Calculations on Cu2NbO6V in R3 with DFT-PBEsol yield a V/N of 10 Å^3/atom.
Calculations on As2BaCdSr in Cmc21 with DFT-PBEsol yield a V/N of 29 Å^3/atom.
With r²SCAN-L, we obtain for CuSc3Si2Zn3 in P-62m a V/N of 16 Å^3/atom.
Calculations on ordered GaTe0.625Se0.125S0.25 in Pm with r²SCAN+D3(BJ) yield a V/N of 28 Å^3/atom.
Calculations on ScMn2C2 in Fddd with SG4 yield a V/N of 10 Å^3/atom.
With DFT-PBEsol, we obtain for AgTiVZr3 in I4/mmm (remark: doubtful) a V/N of 19 Å^3/atom.
Calculations on ordered Sn0.875Si0.125 in P-4m2 with DFT-PBEsol yield a V/N of 33 Å^3/atom.
With PET-OMat-S (machine-learned potential), we obtain for Ag12CuAu in Cmmm a V/N of 17 Å^3/atom.
With PET-OMat-S (machine-learned potential), we obtain for AuCuPd4 in P4/mmm a V/N of 15 Å^3/atom.
Calculations on Hf3Sb in I-4 with PET-OMat-S (machine-learned potential) yield a V/N of 22 Å^3/atom.
With DFT (r2SCAN), we obtain for BaP2Pd8 in C2/m a V/N of 17 Å^3/atom.
With DFT (r2SCAN), we obtain for ordered Mg0.2Hg0.8S0.4Se0.6 in Imm2 a V/N of 28 Å^3/atom.
With r²SCAN+D3(BJ), we obtain for USeO5 in P21/m a V/N of 15 Å^3/atom. As measured, it has a volume of 15.22 Å³/atom (diffraction).
Calculations on PdSn2SrZn in P4/nmm with DFT (r2SCAN) yield a V/N of 24 Å^3/atom.
Calculations on HfS2Se3Sn2Te in Cm with rev-vdW-DF2 yield a V/N of 26 Å^3/atom.
With rVV10, we obtain for PoBiBr in P3m1 a V/N of 37 Å^3/atom.
Calculations on CoGa3Sc3Sn2 in P-62m with MACE-MPA-0 (machine-learned potential) yield a V/N of 19 Å^3/atom.
Calculations on SSeSi in P21/c with HSE06+D3 yield a V/N of 26 Å^3/atom.
With DFT (r2SCAN), we obtain for ordered Cd0.2Hg0.4Zn0.4Te in C2 a V/N of 32 Å^3/atom.
Calculations on Ag2GaAlO4 in I-4 with CAM-B3LYP yield a V/N of 13 Å^3/atom.
With OFR2, we obtain for CoHf3NbSb2Ti2 in Amm2 a V/N of 19 Å^3/atom.
With r²SCAN+D3(BJ), we obtain for As3CuSn2 in Cc a V/N of 25 Å^3/atom.
With MACE-MPA-0 (machine-learned potential), we obtain for MgScGa in F-43m a V/N of 23 Å^3/atom.
With DFT (r2SCAN), we obtain for As2PtY2 in P63mc a V/N of 22 Å^3/atom.
With MACE-MPA-0 (machine-learned potential), we obtain for CsHSe in P21/m a V/N of 33 Å^3/atom.
Calculations on AgCdCuSiTe4 in C2 with DFT (r2SCAN) yield a V/N of 30 Å^3/atom.
Calculations on Sc3RhGaAl2Ge2 in Amm2 with DFT (r2SCAN) yield a V/N of 17 Å^3/atom.
Calculations on AuBiO2 in P21/m with DFT (r2SCAN) yield a V/N of 18 Å^3/atom.
With hybrid DFT (HSE06), we obtain for ordered Mg0.5Cd0.5S0.5Te0.25Se0.25 in P4/mmm a V/N of 22 Å^3/atom.
With DFT (r2SCAN), we obtain for Cd2Nb2O7 in C2/m a V/N of 15 Å^3/atom. Measurements on Cd2Nb2O7 (Fd-3m) find a volume of 12.67 Å³/atom (diffraction).
With DFT-PBEsol, we obtain for silicon diselenide (SiSe2) in I-42d a V/N of 25 Å^3/atom. When SiSe2 (Ibam) is measured, the volume is 28.25 Å³/atom (diffraction).
Calculations on ordered SnS0.4Se1.6 in C2/m with MACE-MPA-0+D3(BJ) (machine-learned potential) yield a V/N of 25 Å^3/atom.